[DD-RSH-CAM] Ca2 O7 Ta2 (Fd-3m), (001)-plane biaxial strain: +2%: theoretical smallest direct gap = 4.463 eV
[MACE-MPA-0 (machine-learned potential)] Al2 Co1 Ru2 (R3m): shear modulus (Hill average) = 83.89 GPa, Young's modulus (Hill average) = 217.0 GPa, elastic constant C11 = 302.7 GPa, elastic constant C12 = 120.7 GPa, elastic constant C13 = 97.66 GPa, elastic constant C33 = 337.0 GPa
[r²SCAN] Pd1 Ta4 (I4/m), at p = 2.5 GPa: density of states within about 0.2 eV of the Fermi level = 0.834 states/eV per atom
[r²SCAN] F8 Ge1 Sr2 (C2/m): mean electron effective mass = 0.69 electron masses
[GGA-PBEsol] alpha-Zn2V2O7 (C2/c) (remark: doubtful): hole mass (harmonic mean over directions) = 2.049 m_e
[GGA-PBEsol] Ag1 As1 Na2 S3 Se1 (Cm): density = 3.633 g/cm³, mean distance to the nearest neighbour = 2.397 Å, lattice constant a = 7.765 Å, lattice constant b = 7.782 Å, lattice constant c = 6.499 Å, β of the conventional cell = 109.9 °
[HSE] Pb2Ge3HgTe6 (C2/m): density of states within about 0.4 eV of the Fermi level = 0.246 states/eV per atom
[rigid-ion Morse (force field)] anatase (TiO2), -1.5% [100] uniaxial strain: volume = 11.4 Å³ per atom [lab value: unstrained TiO2 (I41/amd): volume 11.36 Å³/atom (diffraction)]
[GGA-PBEsol] SrPt2SnGe (P4/nmm): volume = 20.8 Å³ per atom
[r²SCAN] In3AlP2Sb2 (Amm2) (remark: doubtful): hole mass (harmonic mean over directions) = 0.130 m_e
[OFR2] Ag7 La1 O12 (Im-3): theoretical band gap = 0.00 eV
[r²SCAN] As6 Ga1 In5 (P3m1): volume = 27.6 Å³ per atom